Calculated properties

[PET-MAD-S 1.6 (machine-learned potential)] AgPt intermetallic (P4/mmm) (remark: doubtful: the cell and its end members may not have kept one structure): energy of mixing from Pt and Ag in the Fm-3m structure = 36.01 meV/atom
[PBEsol+D3(BJ)] Ga₃SeTe₂ (Cm), two-dimensional structure, 1-layer slab: ionization energy = 5.15 eV
[DFT-LDA] barium cobalt oxide BaCoO₂ (P3₁21): lattice constant a = 5.619 Å, lattice constant c = 6.647 Å, density = 6.255 g/cm³, mean distance to the nearest neighbour = 2.038 Å, mean distance from Ba to its 14 nearest neighbours = 3.003 Å; vs measured: a = 5.85, c = 6.73 Å (diffraction)
[DFT (PBEsol)] GeSc₂SeTe₃ (Imm2), (100) facet, 8.6 Å slab: computed band gap = 0.37 eV
[WC] titanium nitride Ti₃N₂ (R3̄c): density of states within about 0.2 eV of the Fermi level = 0.426 states/eV per atom
[MACE-MPA-0 (machine-learned potential)] cubic strontium titanium trioxide (Pm3̄m), neutral oxygen self-interstitial, 40-site supercell, all Δμ = 0 relative to the elemental phases: formation energy = 3.58 eV
[rSCAN] beta-BaCu₂S₂, (100) facet, 7.7 Å slab (remark: doubtful: it includes the strain energy of another functional's geometry): surface energy = 0.73 J/m2
[r²SCAN+rVV10] cobalt nickel silicide Co₃NiSi₄ (R3): computed band gap = 0.00 eV